{"formula": "Heusler Co₂FeGe", "sg": "Fm-3m", "xc": "DFT (LDA)", "calculated band gap [eV]": 0.00}
{"formula": "Cd2SSe", "sg": "Pmc21", "xc": "GLLB-SC", "calculated band gap [eV]": 1.84}
{"formula": "hexagonal boron nitride", "sg": "P-6m2", "case": "+4.5% equibiaxial strain in (0001)", "xc": "GFN1-xTB (tight binding)", "volume [Å³ per atom]": 10.0, "expt.": "unstrained BN (F-43m): volume 5.91 Å³/atom (diffraction)"}
{"formula": "HfTi3O8", "sg": "Immm", "xc": "DFT-PBE", "lowest optical phonon at the zone centre (negative if imaginary) [cm⁻¹]": -141.9}
{"formula": "monoclinic IrPtNi₂Si₄", "sg": "Pm", "case": "-2% equibiaxial strain in (100)", "xc": "DFT-PBE", "density of states within about 0.2 eV of the Fermi level [states/eV per atom]": 0.266, "energy relative to the unstrained cell [meV/atom]": 9.473, "mean in-plane stress, positive in tension [GPa]": -5.633}
{"formula": "ZrTi4N5", "sg": "I4/m", "case": "+2.4% uniaxial strain along [100]", "xc": "PET-MAD-S 1.6 (machine-learned potential)", "energy relative to the unstrained cell [meV/atom]": 6.992, "uniaxial stress, positive in tension [GPa]": 9.174}
{"formula": "orthorhombic hafnium titanate", "sg": "Pmn2₁", "case": "at 2 GPa", "xc": "DFT-PBE", "volume [Å³ per atom]": 11.7}
{"formula": "orthorhombic Ba₃ZrTi₂O₉", "sg": "Amm2", "xc": "DFT (LDA)", "calculated smallest direct gap [eV]": 2.202}
{"formula": "Sr3AsSb", "sg": "Pm-3m", "case": "at 1 GPa", "xc": "DFT-PBEsol", "volume [Å³ per atom]": 37.0}
{"formula": "tetragonal Pb₃Zr₂Te₇", "sg": "I4/mmm", "xc": "DFT-PBEsol", "lattice constant a [Å]": 5.538, "lattice constant c [Å]": 25.63, "density [g/cm³]": 7.171, "mean distance to the nearest neighbour [Å]": 2.913}
{"formula": "tetragonal AgCuIn₄", "sg": "I422", "case": "(110) biaxial strain, ε∥ = -3%, ε⊥ = 0", "xc": "DFT-PBEsol", "mean distance to the nearest neighbour [Å]": 2.752, "shortest distance from Cu to its first shell of neighbours [Å]": 2.592, "longest distance from Cu to its first shell of neighbours [Å]": 2.854}
{"formula": "trigonal RuCo", "sg": "P3m1", "xc": "DFT-PBE", "density of states within about 0.4 eV of the Fermi level [states/eV per atom]": 1.134, "spin polarisation near the Fermi level [%]": -4.06, "largest spin moment on one atom [μB]": 1.435}
{"formula": "trigonal CaZn₂P₂", "sg": "P-3m1", "case": "+1.5% equibiaxial strain in (11-20)", "xc": "PET-OMAD-S+D3(BJ) (machine-learned potential)", "energy relative to the unstrained cell [meV/atom]": 3.904, "mean in-plane stress, positive in tension [GPa]": 2.305}
{"formula": "WSSe", "case": "atomically thin sheet", "xc": "rSCAN", "remark": "doubtful", "ionization potential [eV]": 6.04}
{"formula": "Fe5NiO8", "sg": "R-3m", "case": "+1% biaxial strain in the (0001) plane, other dimensions held", "xc": "DFT-PBE", "remark": "not the ground state; doubtful", "density of states within about 0.4 eV of the Fermi level [states/eV per atom]": 1.041, "energy relative to the unstrained cell [meV/atom]": 2.439}
{"formula": "monoclinic hafnium zirconate", "sg": "Pc", "case": "-2.4% equibiaxial strain in (001)", "xc": "DFT-PBEsol", "longest distance from Zr to its first shell of neighbours [Å]": 2.208, "strain normal to the (001) plane [%]": 1.711}
{"formula": "Ti9Nb", "sg": "P-6m2", "case": "-3% uniaxial strain along [0001]", "xc": "DFT-r2SCAN", "density of states within about 0.2 eV of the Fermi level [states/eV per atom]": 1.096, "energy relative to the unstrained cell [meV/atom]": 9.163, "uniaxial stress, positive in tension [GPa]": -4.980}
{"formula": "cubic TiCrN₂", "sg": "Fd-3m", "xc": "DFT (LDA)", "remark": "doubtful: it includes the strain energy of another functional's geometry", "formation energy [eV per atom]": -1.39}
{"formula": "orthorhombic RhCu₃", "sg": "Cmmm", "case": "+1.5% equibiaxial strain in (001)", "xc": "PET-OMAD-S (machine-learned potential)", "remark": "without LO-TO splitting", "highest zone-center phonon frequency [cm⁻¹]": 260}
{"formula": "tetragonal In₃GaSe₄", "sg": "I-42m", "xc": "DFT-r2SCAN", "volume [Å³ per atom]": 27.2}
{"formula": "rock-salt magnesium monoxide", "case": "-2.4% equibiaxial strain in (001)", "xc": "DFT-PBE", "volume [Å³ per atom]": 9.3, "expt.": "unstrained MgO (Fm-3m): volume 9.34 Å³/atom (296 K, diffraction)"}
{"formula": "cubic copper", "sg": "Fm-3m", "xc": "DFT (LDA)", "volume [Å³ per atom]": 10.9, "expt.": "volume 11.50 Å³/atom (diffraction)"}
{"formula": "CrGaS₂Br₂", "case": "atomically thin sheet", "xc": "PBEsol+U", "remark": "doubtful", "ionization potential [eV]": 6.30}
{"formula": "full-Heusler Li₂NaSb", "xc": "DFT-PBEsol", "remark": "without LO-TO splitting", "highest zone-center phonon frequency [cm⁻¹]": 303}